Crystal	Symmetry	Method	Result	experiment
Ga₂Sr₃P₄	C2/c, no. 15	Boltzmann equation in r²SCAN+rVV10	fraction of the phonon thermal conductivity carried by interband tunneling at 300 K (r2SCAN BTE) 6.72 %; anisotropy factor κ_lat(max)/κ_lat(min) at T = 300 K from the BTE with the r2SCAN meta-GGA 1.27; minimum over directions of the lattice thermal conductivity κl at 300 K from r2SCAN Boltzmann transport 2.26 W/m·K; mean relative phonon linewidth at 300 K (BTE, r2SCAN) 1.58 %; lattice thermal conductivity (κxx + κyy + κzz)/3 at 300 K (r2SCAN, BTE) 2.62 W/m·K	-
chalcopyrite SnZnP₂	-	Boltzmann equation in r²SCAN+rVV10	fraction of the phonon thermal conductivity carried by interband tunneling at 300 K (r2SCAN BTE) 0.42 %; anisotropy factor κ_lat(max)/κ_lat(min) at T = 300 K from the BTE with the r2SCAN meta-GGA 1.03; minimum over directions of the lattice thermal conductivity κl at 300 K from r2SCAN Boltzmann transport 39.90 W/m·K; mean relative phonon linewidth at 300 K (BTE, r2SCAN) 0.34 %; lattice thermal conductivity (κxx + κyy + κzz)/3 at 300 K (r2SCAN, BTE) 40.31 W/m·K	thermal conductivity 4.2 W/(m K) (polycrystal, 300 K, flash thermal diffusivity)
NbICl3	Immm	Boltzmann equation in r²SCAN+rVV10	fraction of the phonon thermal conductivity carried by interband tunneling at 300 K (r2SCAN BTE) 6.48 %; anisotropy factor κ_lat(max)/κ_lat(min) at T = 300 K from the BTE with the r2SCAN meta-GGA 8.95; minimum over directions of the lattice thermal conductivity κl at 300 K from r2SCAN Boltzmann transport 0.41 W/m·K; mean relative phonon linewidth at 300 K (BTE, r2SCAN) 2.96 %; r²SCAN+rVV10 κl,avg at T = 300 K 1.56 W/m·K	-
AlZnAsSe	R3m, no. 160	Boltzmann equation in r²SCAN	fraction of the phonon thermal conductivity carried by interband tunneling at 300 K (r2SCAN BTE) 0.32 %; anisotropy factor κ_lat(max)/κ_lat(min) at T = 300 K from the BTE with the r2SCAN meta-GGA 1.21; minimum over directions of the lattice thermal conductivity κl at 300 K from r2SCAN Boltzmann transport 15.99 W/m·K; mean relative phonon linewidth at 300 K (BTE, r2SCAN) 0.67 %; lattice thermal conductivity (κxx + κyy + κzz)/3 at 300 K (r2SCAN, BTE) 18.20 W/m·K	-
ScNaCl₄	Pbcn, no. 60	Boltzmann equation in r²SCAN	fraction of the phonon thermal conductivity carried by interband tunneling at 300 K (r2SCAN BTE) 35.00 %; anisotropy factor κ_lat(max)/κ_lat(min) at T = 300 K from the BTE with the r2SCAN meta-GGA 1.74; minimum over directions of the lattice thermal conductivity κl at 300 K from r2SCAN Boltzmann transport 0.63 W/m·K; mean relative phonon linewidth at 300 K (BTE, r2SCAN) 5.90 %; isotropic average of the lattice thermal conductivity at 300 K at the r2SCAN level 0.80 W/m·K	-
MnSnF6	R-3	Boltzmann equation in r²SCAN+rVV10	fraction of the phonon thermal conductivity carried by interband tunneling at 300 K (r2SCAN BTE) 8.49 %; mean relative phonon linewidth at 300 K (BTE, r2SCAN) 3.59 %	-
CdIn2S4	Fd-3m	Boltzmann equation in r²SCAN+rVV10	fraction of the phonon thermal conductivity carried by interband tunneling at 300 K (r2SCAN BTE) 6.82 %; anisotropy factor κ_lat(max)/κ_lat(min) at T = 300 K from the BTE with the r2SCAN meta-GGA 1.00; minimum over directions of the lattice thermal conductivity κl at 300 K from r2SCAN Boltzmann transport 6.16 W/m·K; mean relative phonon linewidth at 300 K (BTE, r2SCAN) 2.24 %; lattice thermal conductivity (κxx + κyy + κzz)/3 at 300 K (r2SCAN, BTE) 6.16 W/m·K	-
kesterite SnMgCu₂Se₄	-	Boltzmann equation in r²SCAN	fraction of the phonon thermal conductivity carried by interband tunneling at 300 K (r2SCAN BTE) 2.00 %; κL,max/κL,min (r2SCAN, 300 K) 1.05; κ_lat along the lowest-conductivity axis (T = 300 K, r²SCAN) 4.47 W/m·K; mean phonon Γ/ω (r2SCAN, 300 K) 2.3 %; lattice thermal conductivity (κxx + κyy + κzz)/3 at 300 K (r2SCAN, BTE) 4.55 W/m·K	-
huntite-type NdGa₃B₄O₁₂	-	Boltzmann equation in r²SCAN	fraction of the phonon thermal conductivity carried by interband tunneling at 300 K (r2SCAN BTE) 9.71 %; anisotropy factor κ_lat(max)/κ_lat(min) at T = 300 K from the BTE with the r2SCAN meta-GGA 1.14; κ_lat along the lowest-conductivity axis (T = 300 K, r²SCAN) 4.85 W/m·K; mean relative phonon linewidth at 300 K (BTE, r2SCAN) 1.76 %; lattice thermal conductivity (κxx + κyy + κzz)/3 at 300 K (r2SCAN, BTE) 5.07 W/m·K	-
SnGeO₄	Cmmm, no. 65	Boltzmann equation in r²SCAN	fraction of the phonon thermal conductivity carried by interband tunneling at 300 K (r2SCAN BTE) 0.85 %; anisotropy factor κ_lat(max)/κ_lat(min) at T = 300 K from the BTE with the r2SCAN meta-GGA 1.50; minimum over directions of the lattice thermal conductivity κl at 300 K from r2SCAN Boltzmann transport 25.81 W/m·K; mean relative phonon linewidth at 300 K (BTE, r2SCAN) 1.06 %; lattice thermal conductivity (κxx + κyy + κzz)/3 at 300 K (r2SCAN, BTE) 33.30 W/m·K	-
Ga2SiTe	I-42d	Boltzmann equation in r²SCAN	fraction of the phonon thermal conductivity carried by interband tunneling at 300 K (r2SCAN BTE) 0.96 %; anisotropy factor κ_lat(max)/κ_lat(min) at T = 300 K from the BTE with the r2SCAN meta-GGA 1.13; minimum over directions of the lattice thermal conductivity κl at 300 K from r2SCAN Boltzmann transport 10.89 W/m·K; mean relative phonon linewidth at 300 K (BTE, r2SCAN) 0.58 %; lattice thermal conductivity (κxx + κyy + κzz)/3 at 300 K (r2SCAN, BTE) 11.81 W/m·K; isotropically averaged lattice contribution to the thermal conductivity for a crystallite size of 20 nm at 300 K (DFT, r2SCAN) 2.6 W/m·K	-
ThBaN₂	P6₃/mmc, no. 194	Boltzmann equation in r²SCAN	fraction of the phonon thermal conductivity carried by interband tunneling at 300 K (r2SCAN BTE) 6.00 %; anisotropy factor κ_lat(max)/κ_lat(min) at T = 300 K from the BTE with the r2SCAN meta-GGA 1.23; minimum over directions of the lattice thermal conductivity κl at 300 K from r2SCAN Boltzmann transport 3.86 W/m·K; mean phonon Γ/ω (r2SCAN, 300 K) 4.2 %; isotropic average of the lattice thermal conductivity at 300 K at the r2SCAN level 4.44 W/m·K	-
FeWSi	F4̄3m, no. 216	Boltzmann equation in r²SCAN	fraction of the phonon thermal conductivity carried by interband tunneling at 300 K (r2SCAN BTE) 0.18 %; anisotropy factor κ_lat(max)/κ_lat(min) at T = 300 K from the BTE with the r2SCAN meta-GGA 1.00; minimum over directions of the lattice thermal conductivity κl at 300 K from r2SCAN Boltzmann transport 37.99 W/m·K; mean relative phonon linewidth at 300 K (BTE, r2SCAN) 0.31 %; lattice thermal conductivity (κxx + κyy + κzz)/3 at 300 K (r2SCAN, BTE) 37.99 W/m·K	-
ZrSiTe₄	Cmc2₁, no. 36	Boltzmann equation in r²SCAN+rVV10	fraction of the phonon thermal conductivity carried by interband tunneling at 300 K (r2SCAN BTE) 1.00 %; anisotropy factor κ_lat(max)/κ_lat(min) at T = 300 K from the BTE with the r2SCAN meta-GGA 7.41; lowest directional κL at 300 K (r2SCAN+vdW) 1.17 W/m·K; mean fractional phonon linewidth ⟨Γ/ω⟩ at T = 300 K from vdW-corrected r²SCAN 1.3 %; lattice thermal conductivity (κxx + κyy + κzz)/3 at 300 K (r2SCAN, BTE) 4.29 W/m·K	-
ZrCdN₂	P3m1, no. 156	Boltzmann equation in r²SCAN	fraction of the phonon thermal conductivity carried by interband tunneling at 300 K (r2SCAN BTE) 3.15 %; anisotropy factor κ_lat(max)/κ_lat(min) at T = 300 K from the BTE with the r2SCAN meta-GGA 1.46; minimum over directions of the lattice thermal conductivity κl at 300 K from r2SCAN Boltzmann transport 5.31 W/m·K; mean relative phonon linewidth at 300 K (BTE, r2SCAN) 3.41 %; isotropic average of the lattice thermal conductivity at 300 K at the r2SCAN level 6.94 W/m·K	-
1T-ZrSe2	P-3m1	Boltzmann equation in r²SCAN+D4	fraction of the phonon thermal conductivity carried by interband tunneling at 300 K (r2SCAN BTE) 1.05 %; lattice thermal conductivity (κxx + κyy + κzz)/3 at 300 K (r2SCAN, BTE) 7.74 W/m·K; mean fractional phonon linewidth ⟨Γ/ω⟩ at T = 300 K from vdW-corrected r²SCAN 2.0 %; minimum over directions of the lattice thermal conductivity κl at 300 K from r2SCAN Boltzmann transport 1.73 W/m·K; r2SCAN+rVV10 anisotropy ratio (max/min) of the lattice thermal conductivity at 300 K 6.19	-